r2SCAN+rVV10 predicts that La4BiSe2S [Imma] has an intraband plasma frequency of 2.71 eV, a √⟨v_F²⟩ of 4.07 ×10⁵ m/s, a bulk resistivity × electron mean free path of 29.6 ×10⁻¹⁶ Ω m², a minimum plasma frequency of 2.67 eV, a largest intraband plasma frequency of 2.75 eV and a ρλ product along the best axis of 29.1 ×10⁻¹⁶ Ω m².

DFT (r2SCAN) predicts that Sr3Ga2Ge2 [C2/m, #12] has an intraband plasma frequency of 2.79 eV, a √⟨v_F²⟩ of 4.76 ×10⁵ m/s, a bulk resistivity × electron mean free path of 31.2 ×10⁻¹⁶ Ω m², a minimum plasma frequency of 1.88 eV, a largest intraband plasma frequency of 3.53 eV and a ρλ product along the best axis of 20.9 ×10⁻¹⁶ Ω m².

DFT (r2SCAN) gives CaRu4P3 [P4/mmm, #123] an intraband plasma frequency of 4.33 eV, a √⟨v_F²⟩ of 3.98 ×10⁵ m/s, a bulk resistivity × electron mean free path of 11.6 ×10⁻¹⁶ Ω m², a minimum plasma frequency of 3.82 eV, a largest intraband plasma frequency of 4.56 eV and a ρλ product along the best axis of 10.5 ×10⁻¹⁶ Ω m².

r2SCAN+rVV10 gives Pb2BiAuTe2S3 [Pmmn] an intraband plasma frequency of 2.23 eV, a √⟨v_F²⟩ of 8.46 ×10⁵ m/s, a bulk resistivity × electron mean free path of 86.3 ×10⁻¹⁶ Ω m², a minimum plasma frequency of 0.13 eV, a largest intraband plasma frequency of 2.93 eV and a ρλ product along the best axis of 51.2 ×10⁻¹⁶ Ω m².

DFT (r2SCAN) gives Ba4Au2N [P21/m] an intraband plasma frequency of 1.91 eV, a √⟨v_F²⟩ of 2.98 ×10⁵ m/s, a bulk resistivity × electron mean free path of 43.3 ×10⁻¹⁶ Ω m², a minimum plasma frequency of 1.32 eV, a largest intraband plasma frequency of 2.34 eV and a ρλ product along the best axis of 27.3 ×10⁻¹⁶ Ω m².

DFT (r2SCAN) gives Pd6Pt2Bi [C2/m] an intraband plasma frequency of 3.96 eV, a √⟨v_F²⟩ of 3.05 ×10⁵ m/s, a bulk resistivity × electron mean free path of 11.2 ×10⁻¹⁶ Ω m², a minimum plasma frequency of 3.31 eV, a largest intraband plasma frequency of 4.27 eV and a ρλ product along the best axis of 9.44 ×10⁻¹⁶ Ω m².

DFT (r2SCAN) gives Nb4Ga2CN [P-3m1, #164] an intraband plasma frequency of 3.52 eV, a √⟨v_F²⟩ of 4.58 ×10⁵ m/s, a bulk resistivity × electron mean free path of 20.3 ×10⁻¹⁶ Ω m², a minimum plasma frequency of 1.52 eV, a largest intraband plasma frequency of 4.17 eV and a ρλ product along the best axis of 14.7 ×10⁻¹⁶ Ω m².

DFT (r2SCAN) gives YNi3Si2 [P63/mmc, #194] an intraband plasma frequency of 4.95 eV, a √⟨v_F²⟩ of 4.78 ×10⁵ m/s, a bulk resistivity × electron mean free path of 10.7 ×10⁻¹⁶ Ω m², a minimum plasma frequency of 2.63 eV, a largest intraband plasma frequency of 5.77 eV and a ρλ product along the best axis of 8.42 ×10⁻¹⁶ Ω m².

DFT (r2SCAN) predicts that Y3CSb [P4/mbm, #127] has an intraband plasma frequency of 3.29 eV, a √⟨v_F²⟩ of 3.59 ×10⁵ m/s, a bulk resistivity × electron mean free path of 18.1 ×10⁻¹⁶ Ω m², a minimum plasma frequency of 3.06 eV, a largest intraband plasma frequency of 3.71 eV and a ρλ product along the best axis of 13.1 ×10⁻¹⁶ Ω m².

DFT (r2SCAN) gives CaAu12 [I4/mmm] an intraband plasma frequency of 5.47 eV, a √⟨v_F²⟩ of 9.44 ×10⁵ m/s, a bulk resistivity × electron mean free path of 16.5 ×10⁻¹⁶ Ω m², a minimum plasma frequency of 5.06 eV, a largest intraband plasma frequency of 5.66 eV and a ρλ product along the best axis of 15.7 ×10⁻¹⁶ Ω m².

DFT (r2SCAN) gives Sr8InGa2 [Imm2, #44] an intraband plasma frequency of 1.27 eV, a √⟨v_F²⟩ of 2.70 ×10⁵ m/s, a bulk resistivity × electron mean free path of 87.8 ×10⁻¹⁶ Ω m², a minimum plasma frequency of 1.03 eV, a largest intraband plasma frequency of 1.53 eV and a ρλ product along the best axis of 59.0 ×10⁻¹⁶ Ω m².

r2SCAN+rVV10 gives Sr3Zn2Bi4 [C2/m] an intraband plasma frequency of 1.99 eV, a √⟨v_F²⟩ of 5.23 ×10⁵ m/s, a bulk resistivity × electron mean free path of 68.1 ×10⁻¹⁶ Ω m², a minimum plasma frequency of 0.95 eV, a largest intraband plasma frequency of 2.57 eV and a ρλ product along the best axis of 45.9 ×10⁻¹⁶ Ω m².

DFT (r2SCAN) predicts that CoIrSb2 [P-3m1, #164] has an intraband plasma frequency of 4.63 eV, a √⟨v_F²⟩ of 5.57 ×10⁵ m/s, a bulk resistivity × electron mean free path of 13.3 ×10⁻¹⁶ Ω m², a minimum plasma frequency of 4.13 eV, a largest intraband plasma frequency of 4.87 eV and a ρλ product along the best axis of 12.3 ×10⁻¹⁶ Ω m².

DFT (r2SCAN) gives La4Ir7Ge6 [Im-3m, #229] an intraband plasma frequency of 2.48 eV, a √⟨v_F²⟩ of 3.03 ×10⁵ m/s and a bulk resistivity × electron mean free path of 28.2 ×10⁻¹⁶ Ω m².

DFT (r2SCAN) predicts that Li2UZr2S6 [C2/m] has an intraband plasma frequency of 1.90 eV, a √⟨v_F²⟩ of 2.87 ×10⁵ m/s, a bulk resistivity × electron mean free path of 41.6 ×10⁻¹⁶ Ω m², a minimum plasma frequency of 1.21 eV, a largest intraband plasma frequency of 2.20 eV and a ρλ product along the best axis of 31.3 ×10⁻¹⁶ Ω m².

DFT (r2SCAN) gives Ni3RuB2 [C2/m] an intraband plasma frequency of 2.83 eV, a √⟨v_F²⟩ of 2.07 ×10⁵ m/s, a bulk resistivity × electron mean free path of 13.7 ×10⁻¹⁶ Ω m², a minimum plasma frequency of 2.20 eV, a largest intraband plasma frequency of 3.36 eV and a ρλ product along the best axis of 10.2 ×10⁻¹⁶ Ω m².

DFT (r2SCAN) predicts that Sc3ZrCu4 [P4/mmm] has an intraband plasma frequency of 4.40 eV, a √⟨v_F²⟩ of 4.50 ×10⁵ m/s, a bulk resistivity × electron mean free path of 12.1 ×10⁻¹⁶ Ω m², a minimum plasma frequency of 3.89 eV, a largest intraband plasma frequency of 4.63 eV and a ρλ product along the best axis of 10.7 ×10⁻¹⁶ Ω m².

DFT (r2SCAN) predicts that Ca5Ni2 [C2/c, #15] has an intraband plasma frequency of 2.54 eV, a √⟨v_F²⟩ of 3.45 ×10⁵ m/s, a bulk resistivity × electron mean free path of 28.0 ×10⁻¹⁶ Ω m², a minimum plasma frequency of 2.18 eV, a largest intraband plasma frequency of 2.84 eV and a ρλ product along the best axis of 23.7 ×10⁻¹⁶ Ω m².

r2SCAN+rVV10 predicts that La4SiSe2S [P2/m, #10] has an intraband plasma frequency of 3.71 eV, a √⟨v_F²⟩ of 6.05 ×10⁵ m/s, a bulk resistivity × electron mean free path of 22.6 ×10⁻¹⁶ Ω m², a minimum plasma frequency of 3.50 eV, a largest intraband plasma frequency of 3.95 eV and a ρλ product along the best axis of 20.6 ×10⁻¹⁶ Ω m².

DFT (r2SCAN) predicts that L10 NiCu [P4/mmm, #123] has an intraband plasma frequency of 6.41 eV, a √⟨v_F²⟩ of 4.44 ×10⁵ m/s, a bulk resistivity × electron mean free path of 6.20 ×10⁻¹⁶ Ω m², a minimum plasma frequency of 6.17 eV, a largest intraband plasma frequency of 6.53 eV and a ρλ product along the best axis of 5.81 ×10⁻¹⁶ Ω m².

DFT (r2SCAN) predicts that Mg3Ag6In2 [C2/m] has an intraband plasma frequency of 6.16 eV, a √⟨v_F²⟩ of 9.83 ×10⁵ m/s, a bulk resistivity × electron mean free path of 13.5 ×10⁻¹⁶ Ω m², a minimum plasma frequency of 5.64 eV, a largest intraband plasma frequency of 6.45 eV and a ρλ product along the best axis of 12.1 ×10⁻¹⁶ Ω m².

DFT (r2SCAN) gives Zr2MnZn6 [P-3m1, #164] an intraband plasma frequency of 2.55 eV, a √⟨v_F²⟩ of 2.84 ×10⁵ m/s, a bulk resistivity × electron mean free path of 23.5 ×10⁻¹⁶ Ω m², a minimum plasma frequency of 2.10 eV, a largest intraband plasma frequency of 2.75 eV and a ρλ product along the best axis of 20.8 ×10⁻¹⁶ Ω m².

DFT (r2SCAN) predicts that SrCu2Zn9 [I41/amd] has an intraband plasma frequency of 4.12 eV, a √⟨v_F²⟩ of 5.68 ×10⁵ m/s, a bulk resistivity × electron mean free path of 18.7 ×10⁻¹⁶ Ω m², a minimum plasma frequency of 3.21 eV, a largest intraband plasma frequency of 4.50 eV and a ρλ product along the best axis of 16.2 ×10⁻¹⁶ Ω m².

DFT (r2SCAN) gives Ca2NiZn [P21/m, #11] an intraband plasma frequency of 4.28 eV, a √⟨v_F²⟩ of 5.46 ×10⁵ m/s, a bulk resistivity × electron mean free path of 15.7 ×10⁻¹⁶ Ω m², a minimum plasma frequency of 3.08 eV, a largest intraband plasma frequency of 5.51 eV and a ρλ product along the best axis of 10.1 ×10⁻¹⁶ Ω m².

r2SCAN+U predicts that Mn3V(PO4)6 [R3] has an intraband plasma frequency of 0.40 eV, a √⟨v_F²⟩ of 0.40 ×10⁵ m/s, a bulk resistivity × electron mean free path of 132 ×10⁻¹⁶ Ω m², a minimum plasma frequency of 0.33 eV, a largest intraband plasma frequency of 0.51 eV and a ρλ product along the best axis of 87.8 ×10⁻¹⁶ Ω m².

DFT (r2SCAN) gives Ca2IrSi3 [Fmmm, #69] an intraband plasma frequency of 3.47 eV, a √⟨v_F²⟩ of 4.49 ×10⁵ m/s, a bulk resistivity × electron mean free path of 19.9 ×10⁻¹⁶ Ω m², a minimum plasma frequency of 1.62 eV, a largest intraband plasma frequency of 4.12 eV and a ρλ product along the best axis of 14.3 ×10⁻¹⁶ Ω m².

r2SCAN+rVV10 gives Ca2N [P-3m1, #164] an intraband plasma frequency of 2.87 eV, a √⟨v_F²⟩ of 5.42 ×10⁵ m/s, a bulk resistivity × electron mean free path of 32.3 ×10⁻¹⁶ Ω m², a minimum plasma frequency of 0.94 eV, a largest intraband plasma frequency of 3.45 eV and a ρλ product along the best axis of 22.3 ×10⁻¹⁶ Ω m². Measurements on Ca2N (R-3m) find a plasma energy of 2.78 eV (Drude-Lorentz fit to reflectivity).

DFT (r2SCAN) predicts that Fe5Co2 [I4/mmm, #139] has an intraband plasma frequency of 6.02 eV, a √⟨v_F²⟩ of 6.17 ×10⁵ m/s, a bulk resistivity × electron mean free path of 11.2 ×10⁻¹⁶ Ω m², a minimum plasma frequency of 5.95 eV, a largest intraband plasma frequency of 6.14 eV and a ρλ product along the best axis of 10.7 ×10⁻¹⁶ Ω m².

DFT (r2SCAN) gives CsCl-type LuPd [Pm-3m, #221] an intraband plasma frequency of 7.10 eV, a √⟨v_F²⟩ of 8.57 ×10⁵ m/s and a bulk resistivity × electron mean free path of 8.46 ×10⁻¹⁶ Ω m².

DFT (r2SCAN) predicts that Mg3Cu2Al [Fd-3m, #227] has an intraband plasma frequency of 3.14 eV, a √⟨v_F²⟩ of 5.42 ×10⁵ m/s and a bulk resistivity × electron mean free path of 31.2 ×10⁻¹⁶ Ω m².

DFT (r2SCAN) predicts that Ba2CuZn3Ga4 [P-4m2] has an intraband plasma frequency of 4.57 eV, a √⟨v_F²⟩ of 5.93 ×10⁵ m/s, a bulk resistivity × electron mean free path of 15.2 ×10⁻¹⁶ Ω m², a minimum plasma frequency of 3.68 eV, a largest intraband plasma frequency of 4.95 eV and a ρλ product along the best axis of 12.6 ×10⁻¹⁶ Ω m².

DFT (r2SCAN) predicts that Ni3C [P6322, #182] has an intraband plasma frequency of 4.32 eV, a √⟨v_F²⟩ of 3.41 ×10⁵ m/s, a bulk resistivity × electron mean free path of 9.35 ×10⁻¹⁶ Ω m², a minimum plasma frequency of 3.96 eV, a largest intraband plasma frequency of 4.95 eV and a ρλ product along the best axis of 7.12 ×10⁻¹⁶ Ω m².